{"formula": "BaTi6O13", "sg": "P-1, No. 2", "xc": "HSE", "average volume per atom [Å3/atom]": 11, "experimental value": "volume 11.44 Å³/atom (diffraction)"}
{"formula": "La36WMo5O72", "sg": "P-1", "xc": "r²SCAN", "average volume per atom [Å3/atom]": 16}
{"formula": "Sm2MgSe4", "sg": "Fd-3m, No. 227", "xc": "r²SCAN", "average volume per atom [Å3/atom]": 29}
{"formula": "Sc5SbAs2", "sg": "Pnma, No. 62", "xc": "r2SCAN+rVV10", "average volume per atom [Å3/atom]": 21}
{"formula": "ZnAu2SnTeS3", "sg": "Cm, No. 8", "xc": "r2SCAN+rVV10", "average volume per atom [Å3/atom]": 24}
{"formula": "Sr2Bi2S5", "sg": "P-3m1, No. 164", "xc": "r²SCAN", "average volume per atom [Å3/atom]": 27}
{"formula": "Sr2Rh3", "sg": "Cmce, No. 64", "xc": "r²SCAN", "average volume per atom [Å3/atom]": 22}
{"formula": "Ta2Ge", "sg": "Pnma, No. 62", "xc": "r²SCAN", "average volume per atom [Å3/atom]": 17}
{"formula": "CoSc16Ge15O56", "sg": "R-3m, No. 166", "xc": "r²SCAN", "average volume per atom [Å3/atom]": 10}
{"formula": "Nb3Se4", "sg": "P63/m", "xc": "r²SCAN", "average volume per atom [Å3/atom]": 22, "experimental value": "volume 21.48 Å³/atom (diffraction)"}
{"formula": "Sc4Sb3Te", "sg": "Cmmm, No. 65", "xc": "r2SCAN+rVV10", "average volume per atom [Å3/atom]": 25}
{"formula": "Ba4TiP4", "sg": "P-43n", "xc": "HSE", "average volume per atom [Å3/atom]": 32, "experimental value": "volume 31.70 Å³/atom (diffraction)"}
{"formula": "Be2PbSiP4", "sg": "I-4, No. 82", "xc": "r²SCAN", "average volume per atom [Å3/atom]": 19}
{"formula": "Y2FeAl3", "sg": "R-3m", "xc": "r²SCAN", "average volume per atom [Å3/atom]": 19}
{"formula": "CaMgPd", "sg": "Pnma, No. 62", "xc": "r2SCAN+rVV10", "average volume per atom [Å3/atom]": 22}
{"formula": "CaZrNi2As2", "sg": "P-3m1, No. 164", "xc": "r²SCAN", "average volume per atom [Å3/atom]": 18}
{"formula": "KCrF6", "sg": "R-3, No. 148", "xc": "r2SCAN+U", "average volume per atom [Å3/atom]": 14}
{"formula": "Eu2GaSi", "sg": "Amm2", "xc": "r2SCAN+rVV10", "average volume per atom [Å3/atom]": 26}
{"formula": "Ag2HgSiTeSe3", "sg": "P1, No. 1", "xc": "r2SCAN+rVV10", "average volume per atom [Å3/atom]": 26}
{"formula": "Bi4O4Te3", "sg": "Amm2, No. 38", "xc": "r²SCAN", "average volume per atom [Å3/atom]": 22}
{"formula": "Ta2Te3", "sg": "C2/m, No. 12", "xc": "r2SCAN+rVV10", "average volume per atom [Å3/atom]": 27, "experimental value": "volume 25.83 Å³/atom (diffraction)"}
{"formula": "Mn3FeP4", "sg": "Pm, No. 6", "xc": "r²SCAN", "average volume per atom [Å3/atom]": 12}
{"formula": "Cu3VO6", "sg": "Cmc21, No. 36", "xc": "r2SCAN+U", "average volume per atom [Å3/atom]": 12}
{"formula": "Ga8SnSi7O28", "sg": "P1", "xc": "r²SCAN", "average volume per atom [Å3/atom]": 11}
{"formula": "SrAgAsO4", "sg": "Cmcm, No. 63", "xc": "HSE", "average volume per atom [Å3/atom]": 15}
{"formula": "Na2ZnSe2", "sg": "Ibam, No. 72", "xc": "r²SCAN", "average volume per atom [Å3/atom]": 24}
{"formula": "fcc Pr", "sg": "Fm-3m, No. 225", "case": "spin-restricted", "xc": "r²SCAN", "average volume per atom [Å3/atom]": 37, "experimental value": "Pr (Fm-3m): volume 34.37 Å³/atom (diffraction)"}
{"formula": "CsAu3Si2", "sg": "Pmmn, No. 59", "xc": "r²SCAN", "average volume per atom [Å3/atom]": 24}
{"formula": "In2Te3", "sg": "Cc, No. 9", "xc": "r2SCAN+rVV10", "average volume per atom [Å3/atom]": 36, "experimental value": "In2Te3 (F-43m): volume 35.18 Å³/atom (diffraction)"}
{"formula": "NdCu4Al8", "sg": "I4/mmm", "xc": "r²SCAN", "average volume per atom [Å3/atom]": 15}
{"formula": "MgAuZn2", "sg": "Fm-3m, No. 225", "xc": "r²SCAN", "average volume per atom [Å3/atom]": 16}
{"formula": "FeB31N32", "sg": "C2, No. 5", "xc": "r2SCAN+rVV10", "average volume per atom [Å3/atom]": 9}